V3Fe2SiC3 [P4/mmm]; r2SCAN; enthalpy of formation: -0.40 eV per atom
Mo3C2 [P63/mmc, hexagonal]; r2SCAN; enthalpy of formation: 0.04 eV per atom [measured: Mo3C2 (phase not stated): formation enthalpy = -64 kJ/mol]
iron triiodide [P63/mcm, hexagonal]; r2SCAN+rVV10; enthalpy of formation: -0.25 eV per atom
RbLiHgCl4 [I-4, tetragonal]; HSEsol; enthalpy of formation: -1.48 eV per atom
CePtCu4 [F-43m, cubic]; r2SCAN; enthalpy of formation: -0.35 eV per atom
LiCuPtI6 [C2, monoclinic]; r2SCAN+rVV10; enthalpy of formation: -0.43 eV per atom
Tl2CrVCl6 [C2/m, monoclinic]; r2SCAN; enthalpy of formation: -1.43 eV per atom
nitrogen pentachloride [R3m, rhombohedral]; rev-vdW-DF2; enthalpy of formation: 0.14 eV per atom
rhombohedral yttrium oxide fluoride; HSE06; enthalpy of formation: -4.05 eV per atom [measured: formation enthalpy = -1235 kJ/mol (powder, 298 K, oxide melt drop solution calorimetry)]
AgI3 [R-3m, rhombohedral]; PBE; enthalpy of formation: -0.10 eV per atom
CuZnO(PO4) [C2/m]; r2SCAN; enthalpy of formation: -1.64 eV per atom
Ba2AsTe [R-3m, rhombohedral]; PBE; enthalpy of formation: -1.25 eV per atom
MnAu4 [P-3m1]; r2SCAN; enthalpy of formation: -0.08 eV per atom
LuTi4C5 [R-3m, rhombohedral]; r2SCAN; enthalpy of formation: -0.79 eV per atom
RhPtAg2Cd4 [P4/mmm, tetragonal]; r2SCAN+rVV10; enthalpy of formation: -0.20 eV per atom
Li5V2Mo3O10 [C2/m, monoclinic]; r2SCAN+U+rVV10; enthalpy of formation: -2.23 eV per atom